Computed values

Tl2Cu3(SeO3)6 (P-1)
functional: r2SCAN+U
average volume per atom: 14.4 Å³/atom
lab value: volume = 14.19 Å³/atom (diffraction)